DFT results

## HfZrW3Ti3Si8 in Pmm2, orthorhombic, biaxially strained by -1.2% in the (001) plane
PET-OMAD-S (machine-learned potential) results
volume: 15 Å³/atom

## 15R-silicon carbide
revTPSS results
volume: 10 Å³/atom
measured: SiC (P3m1): volume = 10.34 Å³/atom (diffraction)

## TiWAl6 in P4/mmm, tetragonal
DFT-PBE results
volume: 15 Å³/atom

## Al3PAs2 in P3m1, trigonal, biaxially strained by -1.2% in the (0001) plane
PET-OMAD-S (machine-learned potential) results
volume: 22 Å³/atom

## B2 LiMg in Pm-3m
WC results
volume: 20 Å³/atom

## palladium diselenide in P6_3/mmc, hexagonal
DFT (LDA) results
volume: 19 Å³/atom
measured: PdSe2 (Pbca): volume = 21.20 Å³/atom (diffraction)

## CoPt3Ni2Si3 in P3m1, trigonal
DFT-PBEsol results
volume: 14 Å³/atom

## CuPt-ordered InGaAs2 in R3m
DFT (LDA) results
volume: 25 Å³/atom

## K2LiGaH6 in Fm-3m, cubic, pressurized to 3 GPa
DFT-PBEsol results
volume: 11 Å³/atom

## CuTaS3 in Pnma, orthorhombic, biaxially strained by -1% in the (001) plane
DFT-PBEsol results
volume: 19 Å³/atom
measured: unstrained CuTaS3 (Pnma): volume = 19.80 Å³/atom (diffraction)

## ordered SnPtS3.5Se0.5 in Cm, monoclinic, +1.5% [100] uniaxial strain
r2SCAN+D3(BJ) results
volume: 22 Å³/atom

## Sc5C3N in P6_3mc, hexagonal
MACE-MPA-0 (machine-learned potential) results
volume: 15 Å³/atom

## Sb2Se in I4_1/amd, tetragonal
DFT-PBEsol results
volume: 28 Å³/atom

## ordered Ba0.5Sr0.5NbO3 in P4/mmm, tetragonal
DFT-PBEsol results
volume: 13 Å³/atom

## YSc2InN4 in I-4m2, tetragonal, biaxially strained by +0.75% in the (001) plane
DFT-PBEsol results
volume: 12 Å³/atom

## MnFePtNi5 in Amm2, orthorhombic
DFT-PBEsol results
volume: 11 Å³/atom

## titanium disilicide in Fm-3m, cubic
AM05 results
volume: 17 Å³/atom
measured: TiSi2 (Fddd): volume = 14.14 Å³/atom (diffraction)

## Nb5P6 in P6_3/mcm, hexagonal
PET-OMat-S (machine-learned potential) results
volume: 17 Å³/atom

## VNbO4 in Cmmm, orthorhombic, biaxially strained by +1.6% in the (001) plane
DFT-PBEsol results
volume: 11 Å³/atom

## niobium dioxide in P-3m1, trigonal
rev-vdW-DF2 results
volume: 13 Å³/atom
measured: NbO2 (I41/a): volume = 11.72 Å³/atom (diffraction)

## Rb2HgF4 in I4/mmm, at 0.5 GPa
DFT-PBEsol results
volume: 20 Å³/atom

## Cd2LaTaN4 in I-4m2
DFT-PBEsol results
volume: 14 Å³/atom

## MgSnO2 in Pmm2, orthorhombic
DFT-PBE results
volume: 19 Å³/atom

## PdAg3Cu2Sn2 in Pm, monoclinic, biaxially strained by +1% in the (100) plane
DFT-PBEsol results
volume: 16 Å³/atom